Calculated properties

formula  symmetry  system  functional  result  experiment
La$_3$AsOS$_2$  C2/m, No. 12  -  MACE-MPA-0+D3(BJ) (machine-learned potential)  G$_{VRH}$ 33.21 GPa; Young's modulus (Voigt–Reuss–Hill average) 85.56 GPa; ν$_H$ 0.288; aggregate compressional wave velocity V$_P$ 4.484 km/s; polycrystalline shear wave velocity 2.446 km/s; θ$_D$ from elastic constants 279.9 K  -
Nb5Se3S  Cm  -  MACE-MPA-0 (machine-learned potential)  G$_{VRH}$ 49.98 GPa; Young's modulus (Voigt–Reuss–Hill average) 132.3 GPa; ν$_H$ 0.324; aggregate compressional wave velocity V$_P$ 5.120 km/s; polycrystalline shear wave velocity 2.615 km/s; θ$_D$ from elastic constants 329.7 K  -
Cu$_3$Pt$_9$Al$_4$  Amm2, No. 38  -  SevenNet-l3i5 (machine-learned potential)  G$_{VRH}$ 49.11 GPa; Young's modulus (Voigt–Reuss–Hill average) 136.1 GPa; ν$_H$ 0.386; aggregate compressional wave velocity V$_P$ 4.241 km/s; polycrystalline shear wave velocity 1.829 km/s; θ$_D$ from elastic constants 252.1 K  -
Ta$_2$AgCo$_3$Ni$_2$  Cmmm, No. 65  -  MACE-MPA-0 (machine-learned potential)  G$_{VRH}$ 100.9 GPa; Young's modulus (Voigt–Reuss–Hill average) 262.2 GPa; ν$_H$ 0.299; aggregate compressional wave velocity V$_P$ 5.377 km/s; polycrystalline shear wave velocity 2.879 km/s; θ$_D$ from elastic constants 406.9 K  -
Lu$_2$Ir$_5$B$_4$  Fmmm, No. 69  -  PET-OMat-S (machine-learned potential)  G$_{VRH}$ 113.3 GPa; Young's modulus (Voigt–Reuss–Hill average) 290.3 GPa; ν$_H$ 0.281; aggregate compressional wave velocity V$_P$ 4.984 km/s; polycrystalline shear wave velocity 2.751 km/s; θ$_D$ from elastic constants 381.9 K  -
PdInF6  P-1  -  SevenNet-0 (machine-learned potential)  G$_{VRH}$ 14.32 GPa; Young's modulus (Voigt–Reuss–Hill average) 35.72 GPa; ν$_H$ 0.247; aggregate compressional wave velocity V$_P$ 2.978 km/s; polycrystalline shear wave velocity 1.726 km/s; θ$_D$ from elastic constants 234.0 K  -
As$_2$Se$_3$  P-3m1, No. 164  -  rev-vdW-DF2  G$_{VRH}$ 19.66 GPa; Young's modulus (Voigt–Reuss–Hill average) 50.51 GPa; C$_{11}$ 101.5 GPa; C$_{12}$ 29.66 GPa; C$_{13}$ 17.98 GPa  As2Se3 (amorphous): shear modulus 7 GPa (solid-like (unrelaxed) modulus of the glass); As2Se3 (amorphous, glass): Young's modulus 18.3 GPa
CrMoPAs$_3$  Cm, No. 8  -  PET-OMat-S (machine-learned potential)  G$_{VRH}$ 84.25 GPa; Young's modulus (Voigt–Reuss–Hill average) 206.5 GPa; ν$_H$ 0.226; aggregate compressional wave velocity V$_P$ 5.756 km/s; polycrystalline shear wave velocity 3.426 km/s; θ$_D$ from elastic constants 452.3 K  -
Hf$_3$Nb$_3$Pt$_2$  Pmm2, No. 25  -  PET-OMat-S (machine-learned potential)  G$_{VRH}$ 68.63 GPa; Young's modulus (Voigt–Reuss–Hill average) 181.2 GPa; ν$_H$ 0.320; aggregate compressional wave velocity V$_P$ 4.392 km/s; polycrystalline shear wave velocity 2.260 km/s; θ$_D$ from elastic constants 284.4 K  -
WMoRuCo$_5$  C2, No. 5  -  PET-OMat-S (machine-learned potential)  G$_{VRH}$ 127.6 GPa; Young's modulus (Voigt–Reuss–Hill average) 326.2 GPa; highest Γ-point phonon frequency of the simulation cell 291.2 cm-1; relative energy vs. Amm2 ordering -0.020 meV/atom; ν$_H$ 0.278; aggregate compressional wave velocity V$_P$ 5.967 km/s  -
Mg$_3$STe$_2$  Imm2, No. 44  -  vdW-DF2  G$_{VRH}$ 16.25 GPa; Young's modulus (Voigt–Reuss–Hill average) 42.58 GPa; ν$_H$ 0.311; aggregate compressional wave velocity V$_P$ 4.301 km/s; polycrystalline shear wave velocity 2.254 km/s  -
Ba2AuN  R3m  -  MACE-MPA-0 (machine-learned potential)  G$_{VRH}$ 14.24 GPa; Young's modulus (Voigt–Reuss–Hill average) 37.78 GPa; energy relative to the R-3m phase 1.23 meV/atom; ν$_H$ 0.327; aggregate compressional wave velocity V$_P$ 2.828 km/s; polycrystalline shear wave velocity 1.434 km/s  -
NbC  P6$_3$/mmc, No. 194  -  PET-MAD-S 1.6 (machine-learned potential)  G$_{VRH}$ 144.2 GPa; Young's modulus (Voigt–Reuss–Hill average) 364.8 GPa; relative energy (rocksalt phase = 0) -9.74 meV/atom; ν$_H$ 0.265; aggregate compressional wave velocity V$_P$ 7.651 km/s; polycrystalline shear wave velocity 4.329 km/s  NbC (Fm-3m): Young's modulus 580 GPa, Poisson's ratio 0.22 (experiment of Brown et al. 1966); NbC (cubic, Fm-3m): shear modulus 200 GPa (293 K)
PdTl$_6$  P4/mmm, No. 123  -  SevenNet-l3i5 (machine-learned potential)  G$_{VRH}$ 3.98 GPa; Young's modulus (Voigt–Reuss–Hill average) 11.41 GPa; C$_{11}$ 34.19 GPa; C$_{12}$ 30.35 GPa; C$_{13}$ 25.17 GPa; C$_{33}$ 33.10 GPa  -
CrB-type YGe  Cmcm  -  PET-MAD-S 1.6 (machine-learned potential)  G$_{VRH}$ 52.90 GPa; Young's modulus (Voigt–Reuss–Hill average) 127.3 GPa; ν$_H$ 0.203; aggregate compressional wave velocity V$_P$ 4.919 km/s; polycrystalline shear wave velocity 3.003 km/s; θ$_D$ from elastic constants 347.9 K  -
Zr3MoCN3  P4/mmm  -  MACE-MPA-0 (machine-learned potential)  G$_{VRH}$ 145.7 GPa; Young's modulus (Voigt–Reuss–Hill average) 373.9 GPa; C$_{11}$ 552.0 GPa; C$_{12}$ 146.4 GPa; C$_{13}$ 151.2 GPa; C$_{33}$ 584.7 GPa  -
Rb$_2$TeO$_2$F$_4$  I4/m, No. 87  -  DFT-r2SCAN  G$_{VRH}$ 5.65 GPa; Young's modulus (Voigt–Reuss–Hill average) 14.96 GPa; C$_{11}$ 25.79 GPa; C$_{12}$ 11.50 GPa; C$_{13}$ 9.50 GPa  -
Cu2ZnGeS4  No. 111  -  PET-OMAD-S (machine-learned potential)  G$_{VRH}$ 33.40 GPa; Young's modulus (Voigt–Reuss–Hill average) 88.28 GPa; C$_{11}$ 108.5 GPa; C$_{12}$ 69.62 GPa; C$_{13}$ 68.72 GPa; C$_{33}$ 110.4 GPa  -
AgAlPbS$_4$  C2, No. 5  -  PET-OMAD-S (machine-learned potential)  G$_{VRH}$ 13.66 GPa; Young's modulus (Voigt–Reuss–Hill average) 34.88 GPa; ν$_H$ 0.277; aggregate compressional wave velocity V$_P$ 3.043 km/s; polycrystalline shear wave velocity 1.691 km/s; θ$_D$ from elastic constants 196.2 K  -
Hf$_3$PdSi$_3$  C2/m, No. 12  -  MACE-MPA-0 (machine-learned potential)  G$_{VRH}$ 81.60 GPa; Young's modulus (Voigt–Reuss–Hill average) 209.2 GPa; ν$_H$ 0.282; aggregate compressional wave velocity V$_P$ 5.126 km/s; polycrystalline shear wave velocity 2.825 km/s; θ$_D$ from elastic constants 365.6 K  -
AlSc$_4$N$_5$  I4/m, No. 87  -  PET-MAD-S 1.6 (machine-learned potential)  G$_{VRH}$ 166.0 GPa; Young's modulus (Voigt–Reuss–Hill average) 393.4 GPa; C$_{11}$ 420.7 GPa; C$_{12}$ 109.4 GPa; C$_{13}$ 104.1 GPa; C$_{33}$ 400.0 GPa  -
Ti$_2$Fe$_2$Co$_2$AlGa  P-4m2, No. 115  -  MACE-MPA-0 (machine-learned potential)  G$_{VRH}$ 103.5 GPa; Young's modulus (Voigt–Reuss–Hill average) 262.1 GPa; C$_{11}$ 341.7 GPa; C$_{12}$ 82.36 GPa; C$_{13}$ 137.4 GPa; C$_{33}$ 285.1 GPa  -
IrCo2CuGa4  R-3m  -  MACE-MPA-0 (machine-learned potential)  G$_{VRH}$ 31.17 GPa; Young's modulus (Voigt–Reuss–Hill average) 87.98 GPa; C$_{11}$ 230.8 GPa; C$_{12}$ 139.3 GPa; C$_{13}$ 118.8 GPa; C$_{33}$ 276.3 GPa  -
RbLiTeBr$_4$Cl$_2$  C2, No. 5  at the lattice parameters of CsLiTeBr$_4$Cl$_2$  DFT-PBEsol  G$_{VRH}$ 3.75 GPa; Young's modulus (Voigt–Reuss–Hill average) 9.78 GPa; ν$_H$ 0.305; aggregate compressional wave velocity V$_P$ 2.059 km/s; polycrystalline shear wave velocity 1.090 km/s  -